Calculated properties

Crystal	Symmetry	System	Theory	Remark	Result	measured
ordered Ge0.5Si2.5N4	Pm, monoclinic	shear strain of +2.25% between the [001] and [010] directions	PBEsol	-	me* 0.50 mₑ	-
HfTiN2	P4/mmm	+1.6% uniaxial strain along [110], other dimensions held	PET-OMat-S (machine-learned potential)	-	strain energy 4.203 meV atom⁻¹; σ_uniaxial (tensile > 0) 7.603 GPa	-
Mg2ZnO3 (magnesium zinc oxide)	C2/m, monoclinic	-3% biaxial strain in (001), no Poisson relaxation	PBEsol	-	mean nearest-neighbour (NN) spacing 2.055 Å; minimum first-shell distance around Zn 2.075 Å; longest Zn–X distance (X = first-shell neighbor) 2.135 Å	-
Ba3HfTi2O9 (barium hafnium titanium oxide)	P4/mmm, tetragonal	-	rSCAN	doubtful: it includes the strain energy of another functional's geometry	formation energy -3.53 eV per atom	-
B3N2P	P3m1, trigonal	-	TPSS	-	DOS within ~0.4 eV of EF 0.053 states/eV per atom	-
KBiHf2O6 (potassium bismuth hafnium oxide)	P4/mmm, tetragonal	-	MS2	doubtful: it includes the strain energy of another functional's geometry	formation energy -2.76 eV per atom	-
ordered MoS1.5Te0.5	P-3m1, trigonal	-	HSE06@PBE	-	calculated minimum direct energy gap 1.814 eV	-
ordered In0.8Al0.2P0.8As0.2	Imm2, orthorhombic	-	MACE-MPA-0 (machine-learned potential)	without LO-TO splitting	highest phonon wavenumber at q = 0 (without LO–TO splitting) 382 1/cm	-
ordered W0.25Mo0.75SeTe	Pm, monoclinic	-	HSEsol	-	calculated bandgap energy 1.09 eV	-
AlP (aluminum phosphide)	-	freestanding sheet	LDA	-	E_vac − E_VBM 5.48 eV	-
SnSe (tin selenide)	-	freestanding sheet	PBE	without LO-TO splitting	highest phonon wavenumber at q = 0 (without LO–TO splitting) 194 1/cm	-
Cu3Se2 (copper selenide)	Cmm2, orthorhombic	-	PET-MAD-S 1.6 (machine-learned potential)	-	volume 17.3 A^3/atom	Cu3Se2 (P-421m): volume = 17.56 Å³/atom (diffraction)
ordered CoGe0.25Si0.75	Pm, monoclinic	-	PBE	-	mean bond length between the Co site and its 10 nearest neighbours 2.529 Å	-
ordered In0.75Ga0.25Se0.75S0.25	P3m1, trigonal	-2.4% biaxial strain in (0001), no Poisson relaxation	PBE+D3(BJ)	-	harmonic average of the effective mass of holes over crystal directions 0.220 mₑ; strain energy 11.03 meV atom⁻¹; direction-averaged in-plane stress σip (positive for tension) -2.608 GPa	-
ordered Ge0.125Si0.875	R3m, rhombohedral	+0.8% (0001) biaxial strain	GFN1-xTB (tight binding)	-	me* 0.31 mₑ	-
CdMnTe2 (cadmium manganese telluride)	Pmmm, orthorhombic	-	PBEsol	-	volume 24.9 A^3/atom	-
LuTaO4 (lutetium tantalum oxide)	P-4m2, tetragonal	-	GW (G0W0@PBE)	doubtful	calculated bandgap energy 2.51 eV	-
ordered Sn0.5Ge0.5	P6_3mc, hexagonal	-	r2SCAN	-	volume 28.7 A^3/atom	-
hexagonal diamond Si	P63/mmc	-1% uniaxial strain along [1-100]	PW91	-	frequency of the lowest Γ-point optical mode (negative values denote imaginary frequencies) 102.9 1/cm	-
FeCoSi4 (iron cobalt silicide)	R-3m, rhombohedral	+2.4% biaxial strain in (0001), no Poisson relaxation	PBEsol	-	DOS within ~0.2 eV of EF 0.615 states/eV per atom; direction-averaged in-plane stress σip (positive for tension) 9.190 GPa	-
LuGaO3	I4/mcm	-	MACE-MPA-0 (machine-learned potential)	-	frequency of the lowest Γ-point optical mode (negative values denote imaginary frequencies) -244.6 1/cm	-
Ta2NbC3 (tantalum niobium carbide)	C2/m, monoclinic	-	LDA	-	DOS within ~0.4 eV of EF 0.320 states/eV per atom	-
Al2B2N3Sb	Amm2	at 8 GPa	PBE	-	volume 13.2 A^3/atom	-
Sr2HfSnO6	I4/m	+1.5% biaxial strain in the (001) plane	PET-OMat-S (machine-learned potential)	-	strain energy 5.132 meV atom⁻¹; direction-averaged in-plane stress σip (positive for tension) 3.888 GPa	-